First-principles data

r²SCAN gives CoCrO(PO4) in C2/c a volume of 10.7 Å³/atom.
r²SCAN+rVV10 predicts that rhombohedral K2Sn(OH)6 in R32 has a volume of 10.6 Å³/atom. In experiments on K2Sn(OH)6 (R-3), the volume is 10.55 Å³/atom (diffraction).
r²SCAN gives triclinic Na2NiP2O7 in P-1 a volume of 11.2 Å³/atom.
r²SCAN gives tetragonal Cu2SiO4 in I-42m a volume of 11.4 Å³/atom.